1. CuIn in #164, fixed AuIn cell: DFT-PBE electronic density of states near the Fermi level (within about 0.2 eV) 0.427 states/eV per atom
2. SnSSe, two-dimensional crystal: DFT-r2SCAN IP 6.4 eV
3. cubic PbHfO3 in Pm-3m: DFT-PBEsol mean atomic volume 14 A^3/atom; vs experiment: PbHfO3 (Pbam): volume = 13.97 Å³/atom (diffraction)
4. MgCd2PAs in #156, uniaxial ε_[11-20] = +3.6%, ε⊥ = 0: DFT-PBEsol calculated energy gap 0.0 eV
5. LaScSe3 in P3m1: SevenNet-l3i5 (machine-learned potential) (remark: doubtful: it relaxed to a cell whose proportions differ from the given one's by over 8%; without LO-TO splitting) highest optical phonon frequency at Γ 197 cm-1
6. Ga2AlN3 in #186: optB88-vdW calculated Eg^dir 2.340 eV; vs experiment: Ga2AlN3 (alloy, P63mc): band gap = 4.09 eV (film, photoluminescence peak)
7. Si3CO8 in P1: DFT-PBEsol calculated Eg^dir 5.851 eV
8. Heusler YCu2In in Fm-3m: DFT-r2SCAN mean atomic volume 18 A^3/atom; vs experiment: volume = 17.98 Å³/atom (diffraction)
9. Cu: DFT (LDA) electronic density of states near the Fermi level (within about 0.2 eV) 0.288 states/eV per atom, average Fermi velocity 11.10 10⁵ m/s
10. SnGeSe2 in #8: rev-vdW-DF2 E_form -0.4 eV atom⁻¹
11. Y2CrMnO6 in #187, +2.4% equibiaxial strain in (10-10): DFT-PBE mean atomic volume 13 A^3/atom
12. W2V2Se3Te5 in P3m1, spins ferromagnetic: DFT (LDA) net magnetic moment μ 0.1 μB per atom
13. BeReN2 in #194: DFT-PBEsol ρ_calc 11.35 g/cm3, mean nearest-neighbor separation 1.976 Å, lattice parameter a 2.730 Å, lattice parameter c 10.12 Å, ⟨d⟩ from the Re site to its 6 NNs 2.121 Å
14. Gd2RuAg3 in #194: PBE+U E_form -0.1 eV atom⁻¹
15. SnCl4 in #13: PBE+D3(BJ) (remark: without LO-TO splitting) highest optical phonon frequency at Γ 351 cm-1
16. HfSn3S2Se6 in #156, +1.6% equibiaxial strain in (0001): SevenNet-l3i5+D3(BJ) (machine-learned potential) energy relative to the unstrained structure 4.421 meV/atom, mean in-plane stress σ∥ (positive = tensile) 1.728 GPa
17. Mo3ReS8 in #25, +1.5% axial strain in the [010] direction: PBE+D3(BJ) electronic density of states near the Fermi level (within about 0.4 eV) 0.239 states/eV per atom
18. WSeTe in #187, +1% equibiaxial strain in (0001): rev-vdW-DF2 lattice parameter a 3.450 Å, lattice parameter c 27.10 Å, ρ_calc 9.283 g/cm3, mean nearest-neighbor separation 2.637 Å, minimum first-shell coordination distance d_min of Se 2.569 Å, d_max from Se to its first coordination shell 2.577 Å
19. cubic SrF2, +0.5% equibiaxial strain in (110): DFT-PBE softest optical mode frequency at q = 0 (negative if unstable) 188.8 cm-1, relative permittivity εr (electronic contribution, averaged over directions) 2.211; vs experiment: SrF2 (Fm-3m): electronic permittivity = 2.07 (on a single crystal)
20. SiGe3O8 in #156: revPBE harmonic average of the effective mass of holes over crystal directions 2.147 m_0
21. Mg4Zn3O7 in R3m, +0.5% biaxial strain in the (0001) plane: DFT-PBEsol lattice parameter a 3.015 Å, lattice parameter c 51.12 Å, ρ_calc 5.018 g/cm3, mean nearest-neighbor separation 2.117 Å, minimum first-shell coordination distance d_min of O 2.103 Å, d_max from O to its first coordination shell 2.144 Å
22. MgMn2SbBi in #156: optB88-vdW net magnetic moment μ 0.0 μB per atom
23. Na3AlSiSe in #46: DFT-PBEsol E_form -0.4 eV atom⁻¹
24. GeSi4C7 in #174: PBE+D3(BJ) (remark: without LO-TO splitting) highest optical phonon frequency at Γ 1148 cm-1